Computed values

With PET-OMat-S (machine-learned potential), we obtain for AlHPRb (P6_3mc) a formation enthalpy of -0.48 eV per atom.
With HSE06, we obtain for the (001) surface of Sc6Ag5Sn (Immm) (7.2 Å film) an electron work function of 3.69 eV.
With revTPSS, we obtain for a neutral vacant S site (next to 1 Pb and 5 Sn) in PbS5Sn4 (I4) (30-atom supercell, elemental reference states) (remark: doubtful: it includes the strain energy of another functional's geometry) a formation energy of 2.00 eV.
Calculations on Co3Sn2Ti2 (R3m) with r²SCAN (remark: doubtful: the cells may be in different spin or electronic states, so their differences needn't come from the stated change) yield a DOS within ~0.4 eV of E_F of 0.411 states/eV per atom, a spin polarization near E_F of 51.42 % and a max. atomic spin moment m_s of 1.217 Bohr magnetons.
Calculations on orthorhombic GeNi (110) (slab thickness = 5.8 Å) with optB86b-vdW (remark: doubtful: it includes the strain energy of another functional's geometry) yield a surface formation energy of 1.81 J m⁻².
With PET-OMAD-S (machine-learned potential), we obtain for Nb3VIr4 (I4/mmm) a mean atomic volume of 15.1 Å3/atom.
With HSE06, we obtain for BeMgP4Pb2 (I-4) a compression modulus of 64 GPa.
With r²SCAN, we obtain for Mg3Zr3Sc (Cmcm) a mean Sc–neighbor distance (12 nearest neighbors) of 3.189 angstrom.
With r2SCAN+rVV10, we obtain for Be substituting for Si in Mg2SiO4 (Fd-3m) (1 in 4) a calculated largest eigenvalue gap in the neighborhood of the Fermi level of 5.260 eV and a calculated HOMO-LUMO gap of 0.000 eV. Measurements on undoped Mg2SiO4 (Pnma) find an optical gap of 8.4 eV (optical absorption and reflectivity).
Calculations on AlMg2NaSSe3 (Cm) with MACE-MPA-0 (machine-learned potential) yield a transverse acoustic velocity v_T in polycrystalline form of 2.068 km/s and a Debye temperature Θ_D from the average sound velocity of 233.6 K.
Calculations on alpha-O4Sr2V with PET-OMat-S (machine-learned potential) yield a mean atomic volume of 13.9 Å3/atom. Measurements on it find a volume of 13.22 Å³/atom (diffraction).
Calculations on Sr substituting for Na in KNa2Cu3P2 (R-3m) (1 in 8) with HSE06 yield a calculated largest eigenvalue gap in the neighborhood of the Fermi level of 1.288 eV and a calculated HOMO-LUMO gap of 0.000 eV.